Compound & Symmetry & Case & Theory & Remark & Result & experiment \\
\hline
AgBi₃O₆ & #10 & - & MACE-MPA-0 (machine-learned potential) & - & volume per atom 16.0 Å^3/atom & - \\
AgInSeTe & #24 & - & PBEsol & - & lowest q = 0 optical phonon frequency ν_opt (minus sign if imaginary) 26.32 1/cm; mean phonon thermal conductivity κ_ph at a temperature of 300 K 1.484 W/mK; Tr(κ_L)/3 at 300 K with zero isotopic mass variance 1.487 W/mK & - \\
CdHfZn₄ & #123 & - & N12 & without LO-TO splitting & highest phonon wavenumber at q = 0 (without LO–TO splitting) 172 1/cm & - \\
BeHgMg₂Te₄ & #160 & - & PBEsol & - & lowest q = 0 optical phonon frequency ν_opt (minus sign if imaginary) 20.32 1/cm & - \\
Cs₂H₆Pd & #225 & - & r²SCAN+D3(BJ)-ATM & - & m_h* (harmonic average over directions) 1.984 mₑ & - \\
CoVO3 & Cmcm & - & PBEsol+DMFT & - & largest long-lived d-shell local moment in the paramagnetic state 2.878 Bohr magnetons; maximum instantaneous local moment of a d shell 2.906 Bohr magnetons & - \\
Ca₂MnO₃ & #71 & - & PBEsol & without LO-TO splitting & highest phonon wavenumber at q = 0 (without LO–TO splitting) 658 1/cm & - \\
WTa2S2Se4 & Cm & - & r²SCAN+D3(BJ) & without LO-TO splitting & highest phonon wavenumber at q = 0 (without LO–TO splitting) 399 1/cm & - \\
Hf₂NZr & #65 & +2.4% uniaxial strain along [010], other dimensions held & MACE-MPA-0 (machine-learned potential) & - & lowest q = 0 optical phonon frequency ν_opt (minus sign if imaginary) 73.90 1/cm & - \\
Ag3VTe4 & P-43m & - & PBEsol & - & theoretical VBM–CBM gap 0.46 eV & - \\
Ag₂In & #71 & - & optPBE-vdW & - & volume per atom 20.1 Å^3/atom & - \\
Ba2OTe & P4/nmm & - & HSE06 & - & theoretical VBM–CBM gap 2.65 eV & band gap = 2.93 eV (single crystal, optical absorption edge) \\
CdMgTe₂ & #160 & -3% uniaxial strain along [0001], other dimensions held & BEEF-vdW & - & elastic strain energy 6.001 meV atom⁻¹; longitudinal stress in uniaxial tension (+) or compression (−) -1.684 GPa & - \\
BiGeO₅Sb & #8 & +2.4% uniaxial strain along [001] & HSE06 & - & theoretical lowest direct band-gap energy E_dir 3.516 eV; elastic strain energy 2.877 meV atom⁻¹; longitudinal stress in uniaxial tension (+) or compression (−) 2.557 GPa & - \\
AgCuHgSiTe₄ & #82 & - & PET-OMat-S (machine-learned potential) & - & isotropic aggregate V_S 1.625 km s⁻¹; θ_D from the mean sound velocity 173.5 K & - \\
As₄GaIn₃ & #25 & - & HSE06 & - & largest normal-mode wavenumber at the simulation cell's Brillouin-zone center 247.7 1/cm & - \\